Calculated properties

| crystal | space group | system | functional | remark | result | measured |
|---|---|---|---|---|---|---|
| Fe2PdAl2B2 | Cmmm | (001) biaxial strain, ε∥ = -2.4%, ε⊥ = 0 | PBEsol | doubtful | E_strained − E_unstrained 19.35 meV per atom | - |
| HfPt2Se6 | C2/m | - | LDA | doubtful: the gap is so narrow that the bands may be inverted | effective mass of electrons 0.55 mₑ | - |
| GdAgS2 | R-3m | - | PBEsol | - | K0 77 GPa | - |
| MgAuP | P63/mmc | - | HSE06 | - | theoretical band gap 0.0 eV | - |
| CSe2 | Pbcn | - | DD-PBE0 | - | theoretical band gap 4.2 eV | - |
| BiNiO3 | R3c | uniaxial strain ε = +2% along [0001] | r2SCAN | - | theoretical band gap 0.0 eV | unstrained BiNiO3 (triclinic distorted perovskite, P-1): band gap 1.1 eV (powder, soft X-ray emission and absorption) |
| In2AlSe4 | I-4 | - | PET-OMat-S (machine-learned potential) | - | volume per atom 31 A^3/atom | - |
| HgInGa4Te8 | P-42m | - | PET-MAD-S 1.6 (machine-learned potential) | - | E_f -0.4 eV atom⁻¹ | - |
| LaHfNbO6 | P312 | - | PBEsol | - | E_f -3.3 eV atom⁻¹ | - |
| Ba4ZnCuF12 | C2/m | - | HSE06 | - | largest on-site spin moment 0.829 Bohr magnetons | - |
| Ge3Sn4C3 | R3m | pressurized to 2.5 GPa | BEEF-vdW | - | density of states N(E) averaged over approximately EF ± 0.2 eV 0.304 states/eV per atom | - |
| CoPt2Ni5 | Cmmm | on the lattice of CoFe2Ni5 | PBEsol+DMFT | - | long-time d-shell moment in the paramagnet (maximum over sites) 0.882 Bohr magnetons; largest instantaneous d-electron local moment 1.627 Bohr magnetons; effective mass enhancement 1.800 | - |
| PdIn | Cmcm | - | PET-MAD-S 1.6 (machine-learned potential) | - | volume per atom 20 A^3/atom | - |
| ordered Rb0.5K0.5CuC2 | P-4m2 | pressurized to 2 GPa | rSCAN | - | effective mass of electrons 0.36 mₑ | - |
| Nb5Pd2 | I4/mmm | - | PBEsol | - | K0 195 GPa | - |
| Pd3Pt2Ni3 | R3m | - | EAM (force field) | - | wavenumber of the lowest-lying optical phonon at the Brillouin zone centre (negative if imaginary) 31.23 cm^-1 | - |
| LaAlOSe2 | P4/nmm | - | MACE-MPA-0 (machine-learned potential) | - | volume per atom 21 A^3/atom | - |
| Ba2Pd6GaAs | R-3m | uniaxial strain ε = -0.5% along [0001] | MACE-MPA-0 (machine-learned potential) | - | volume per atom 23 A^3/atom | - |
| ordered InTa0.5Nb0.5O4 | P2 | biaxially strained by -2.4% in the (010) plane | HSE06@PBE | - | theoretical lowest direct band-gap energy E_dir 5.555 eV | - |
| In2CoNiSn2 | R3m | biaxially strained by +1.6% in the (11-20) plane | r2SCAN | - | a-axis lattice constant 4.387 angstrom; c lattice constant 21.68 angstrom; ρ 8.189 g/cm3; average distance from each atom to its closest neighbor 2.662 angstrom; shortest Ni nearest-neighbour distance 2.670 angstrom; longest Ni–neighbour distance in the first coordination sphere 2.733 angstrom | - |
| Fe2Co3Ge | P-3m1 | - | PBEsol | - | density of states N(E) averaged over approximately EF ± 0.2 eV 0.895 states/eV per atom; spin polarization near EF -58.43 %; largest on-site spin moment 2.725 Bohr magnetons; magnetocrystalline anisotropy K per atom (K > 0 for an easy axis) -0.021 meV per atom; magnetocrystalline anisotropy energy density (positive for an easy axis) -0.298 MJ/m³; orbital moment m_orb of the most strongly magnetic element 0.061 Bohr magnetons | - |
| C6H3F3 | C2/c | - | SCAN+rVV10 | doubtful: it includes the strain energy of another functional's geometry | E_f -0.5 eV atom⁻¹ | - |
| WIrO4 | Cmmm | - | LDA | - | volume per atom 11 A^3/atom | - |
| ZnPbSn2O6 | R3 | - | MACE-MPA-0 (machine-learned potential) | without LO-TO splitting | highest Γ-point phonon frequency 657 cm^-1 | - |
| In4GaB2P7 | Imm2 | - | PBEsol | - | median optical transition energy 3.886 eV | - |
| Pb4HgO5 | I4/m | - | HSE06 | - | theoretical band gap 1.7 eV | - |
| ScNiGa | P-62m | +1.5% uniaxial strain along [1-100] | PET-OMat-S (machine-learned potential) | doubtful: it relaxed to a cell whose proportions differ from the given one's by over 8% | E_strained − E_unstrained 1.247 meV per atom; uniaxial stress (tension positive) 1.760 GPa | - |
| ordered Ba0.5Ca0.5TiO3 | Amm2 | - | PBE0 | - | theoretical lowest direct band-gap energy E_dir 4.583 eV | - |
| ordered Nb3In0.25Al0.75 | Pmmm | uniaxial strain ε = +1.5% along [010] | r2SCAN | doubtful: the average over energy may be far from the value at the Fermi level itself, and can even change the other way | density of states N(E) averaged over approximately EF ± 0.4 eV 1.111 states/eV per atom | - |
| Li3POSe3 | Cm | - | LDA | - | theoretical band gap 2.1 eV | - |
| MgTaPtAu | I-4m2 | - | PBEsol | - | density of states N(E) averaged over approximately EF ± 0.4 eV 0.575 states/eV per atom | - |
| LaAu2ZnSn | P4/nmm | - | r2SCAN | - | a-axis lattice constant 4.795 angstrom; c lattice constant 9.885 angstrom; ρ 10.47 g/cm3; average distance from each atom to its closest neighbor 2.778 angstrom | - |